Simulation summary

GeIn₂STe₂ in I4mm by LDA → computed band gap 0.00 eV
HfSSe in P2₁/m, sheet, 1 layer by MGGAC → computed band gap 1.42 eV
NiSn6Bi in C2/m, (110) surface, 3.4 Å film by SG4 → computed band gap 0.00 eV
LaRbS₂(112̄0) surface in R3̄m, 6.4 Å film by GW (G₀W₀@r2SCAN) → computed band gap 4.16 eV [experiment: LaRbS2 (R-3m): band gap 3.84 eV (doped, band edge in photoluminescence excitation)]
La5P4As in Immm, (100) surface, 8.5 Å film by r2SCAN → computed band gap 0.47 eV
Zr4InGeN2 in P-6m2, (11-20) surface, 4.9 Å film by HSE06 → computed band gap 0.00 eV
Ag₄AlZn₅(110) surface in P4/mmm, 5.9 Å film by HISS → computed band gap 0.00 eV
As₃Cd₄Na₄P in P4̄3m by HSE06 → computed band gap 0.36 eV
MgTe₃Zn₂ in Cc by LDA → computed band gap 1.34 eV
Cu₃Ni in P4/mmm by mBEEF → computed band gap 0.00 eV [experiment: Cu0.75Ni0.25 (alloy, Fm-3m): band gap 0 eV (metallic, no gap)]
MgW4Ir5 in P4/mmm, (110) surface, 3.9 Å film by HSE06 → computed band gap 0.00 eV
O₆SbSrV in Cm by AK13 → computed band gap 1.96 eV
GaInLa₂(110) surface in P4/mmm, 8.0 Å film by HSE06 → computed band gap 0.00 eV
AlNi₄V in C2/m by LDA → computed band gap 0.00 eV
BrCl₄Na₅(010) surface in C2/m, 4.0 Å film by PBEsol → computed band gap 4.35 eV
TiRuRhZn in P4mm, (110) surface, 4.3 Å film by HSE06 → computed band gap 0.00 eV
Cr₃Pd in Pm3̄n by HSE06 → computed band gap 0.00 eV
Ga₂O₇Si₂(110) surface in C2/m, 4.8 Å film by HSE06 → computed band gap 4.91 eV
Cd3Zn3Te2S2Se2 in Cm by HSE06 → computed band gap 1.22 eV
ScCuSe2 in C2/m, (110) surface, 11.1 Å film by r2SCAN → computed band gap 1.27 eV
Ag₂PdY₃(110) surface in P4/mmm, 10.0 Å film by optB88-vdW → computed band gap 0.00 eV
RbNbS3 in Cmc21, (010) surface, 12.2 Å film by HSEsol → computed band gap 0.44 eV
Mn₂NPY(100) surface in Cmcm, 7.1 Å film by HSE12s → computed band gap 0.00 eV
Ge₂SbTe₃ in P2₁/m by vdW-DF-cx → computed band gap 0.00 eV